Within HSE06 hybrid DFT, SnGe4Si in Imm2 is found to have a lattice constant a of 4.090 Å, a lattice constant b of 4.100 Å, a lattice constant c of 17.38 Å, a density of 4.983 g/cm³, a mean distance to the nearest neighbour of 2.482 Å and a shortest distance from Sn to its first shell of neighbours of 2.568 Å.
MgRuGa in Pmmm was studied in SOGGA, where its lowest optical phonon at the zone centre (negative if imaginary) equals 143.1 cm⁻¹.
trigonal LiInAs in P-3m1 was studied in DFT (PBEsol), where its bulk modulus equals 44 GPa.
rhombohedral Pt3In2Te2 in R-3m was studied in AM05 (remark: doubtful: it includes the strain energy of another functional's geometry), where its formation energy equals -0.28 eV/atom.
tetragonal Mn2FeAl3 in P4/mmm was studied in DFT (PBEsol), where its formation energy equals -0.27 eV/atom.
Within DFT (PBEsol), trigonal AgInSe2 in P3m1 (remark: without LO-TO splitting) is found to have a highest zone-center phonon frequency of 214 cm-1. Measurements on AgInSe2 (I-42d) find a highest zone-centre phonon of 219 cm⁻¹ (single crystal, polarised far-infrared reflectivity at room temperature).
Within r2SCAN+D4, monoclinic K4InI3Br2 in C2/m (+3% uniaxial strain along [010]) (remark: without LO-TO splitting) is found to have a highest zone-center phonon frequency of 129 cm-1.
tetragonal BaS2 in I4/mcm was studied in DFT (PBEsol), where its volume equals 26.6 Å³/atom. As measured, BaS2 (C2/c) has a volume of 29.04 Å³/atom (diffraction).